Computed values

Within PBEsol, spinel cobalt orthotitanate in Fd-3m is found to have a volume of 10.2 Å³/atom. rock-salt cesium bromide in Fm-3m (-4.5% (001) biaxial strain) was studied in PBEsol+D3(BJ) (remark: without LO-TO splitting), where its highest zone-center phonon equals 121 cm-1. Measurements on unstrained CsBr (Pm-3m) find a highest zone-centre phonon of 76.39 cm⁻¹ (measured phonon dispersion). Within PBEsol, TiPtSi in Pnma (-3% biaxial strain in the (001) plane) is found to have a calculated band gap of 0.00 eV. Within optB88-vdW, K3NaW2O6 in P-3 is found to have a calculated smallest direct gap of 2.095 eV. fcc nickel was studied in r2SCAN, where its magnetic moment equals 0.73 μB/atom. Measurements on it find a saturation moment per atom of 0.6 μB (fcc). Within PBE, Mg3CdO4 in Pm-3m (-1% biaxial strain in the (111) plane) is found to have a lattice constant a of 4.415 Å, a density of 4.811 g/cm³, a mean distance to the nearest neighbour of 2.208 Å, a shortest distance from Cd to its first shell of neighbours of 2.208 Å, a longest distance from Cd to its first shell of neighbours of 2.208 Å and a strain normal to the (111) plane of 0.572 %. Within PBE0@PBE, zinc-blende indium phosphide in F-43m is found to have a calculated smallest direct gap of 1.899 eV. Measurements on it find a band gap of 1.41 eV (zincblende, 0 K). Within PBEsol, MnVNP in Cc (+1.6% (001) biaxial strain) is found to have a lattice constant a of 6.605 Å, a lattice constant b of 10.28 Å, a lattice constant c of 5.163 Å, a density of 5.718 g/cm³, a mean distance to the nearest neighbour of 1.994 Å and a shortest distance from V to its first shell of neighbours of 1.971 Å. Within MACE-MPA-0+D3(BJ) (machine-learned potential), beta-AlGaO3 in C2/m is found to have a formation energy of -2.67 eV/atom. Within r2SCAN, CrSbI in P-6m2 (constrained to the WSbI lattice) is found to have a magnetic moment of 1.16 μB/atom. Within PBEsol, Mg2SnSiN4 in Aem2 is found to have an electron effective mass of 0.24 m_e. Cd8Se3Te5 in Pm (ordering with Pm symmetry, 50% of pairs unlike) was studied in MACE-MPA-0 (machine-learned potential), where its energy relative to the Pm order with 46% unlike pairs equals -3.040 meV/atom. Within r2SCAN, a sheet of GaAlTe2 (-1.6% biaxial strain in its plane) (remark: doubtful) is found to have an ionization potential of 5.55 eV. A 2D sheet of Pb2SSe (+0.5% equibiaxial in-plane strain) was studied in revPBE, where its ionization potential equals 4.52 eV. Fe3Co2Pd in Cmmm was studied in PBEsol, where its density of states within about 0.2 eV of the Fermi level equals 1.018 states/eV per atom, its spin polarisation near the Fermi level equals -73.51 % and its largest spin moment on one atom equals 2.897 μB. ZrGeSiN4 in Pm was studied in HSE06@PBE, where its calculated band gap equals 3.14 eV. Within PET-OMAD-S (machine-learned potential), BeGeBi2 in P3m1 (remark: without LO-TO splitting) is found to have a highest zone-center phonon of 445 cm-1. HfTa2NbN4 in P-6m2 (+2.4% (0001) biaxial strain) was studied in PBEsol, where its density of states within about 0.2 eV of the Fermi level equals 0.253 states/eV per atom, its energy relative to the unstrained cell equals 26.64 meV/atom and its mean in-plane stress, positive in tension equals 16.00 GPa. RbCr2Mn2O8 in C2/m was studied in PBE+U, where its formation energy equals -2.04 eV/atom. Within PET-MAD-S 1.6 (machine-learned potential), TiNbGe2Si2 in C2 (uniaxial strain ∥ [100]: -1%) is found to have an energy relative to the unstrained cell of 1.183 meV/atom and a uniaxial stress, positive in tension of -2.550 GPa. SnSi3 in P3m1 was studied in GFN1-xTB (tight binding), where its volume equals 24.1 Å³/atom. Within HSE06, Ru2GeSi in P21 (+1.5% uniaxial strain along [010], other dimensions held) (remark: doubtful: the step to a band edge, which was taken from another method's bands, may not hold here) is found to have a calculated band gap of 0.57 eV. In the lab, unstrained RuSi0.5Ge0.5 (alloy, P213) shows a band gap of 0.2 eV (electrical transport). SiC in I-4m2 (+1% biaxial strain in the (001) plane) was studied in r2SCAN (remark: doubtful), where its energy relative to the unstrained cell equals 1.139 meV/atom. K2SnGeCl6 in Pm (+1.5% biaxial strain in the (100) plane) was studied in PBEsol+D3(BJ), where its calculated band gap equals 2.98 eV.